| Compound | Space group | Case | Functional | Volume [Å³ per atom] | expt. |
|---|---|---|---|---|---|
| tetragonal Ba2RuNbO6 | P4/mmm | (110)-plane biaxial strain: +0.8% | PBE | 13.7 | - |
| orthorhombic GeSi3 | Fmm2 | (100)-plane biaxial strain: +2% | PET-MAD-S 1.6 (machine-learned potential) | 22.6 | - |
| trigonal Co2IrSi6 | P-3m1 | - | r2SCAN | 13.4 | - |
| C11b NbSi2 | I4/mmm | - | SevenNet-0 (machine-learned potential) | 15.0 | NbSi2 (P6222): volume = 14.60 Å³/atom (diffraction) |
| KScSn2O6 | P4/mmm | at 8 GPa | PBEsol | 12.1 | - |
| RuCoAl2 | P4/mmm | - | PBEsol | 12.3 | - |
| rhombohedral CsAsF6 | R-3 | - | r²SCAN+rVV10+SOC | 16.1 | - |
| orthorhombic YAlO3 | Imma | uniaxial strain ε = -2.25% along [100] | PET-OMAD-S (machine-learned potential) | 10.0 | unstrained YAlO3 (P63/mmc): volume = 12.34 Å³/atom (diffraction) |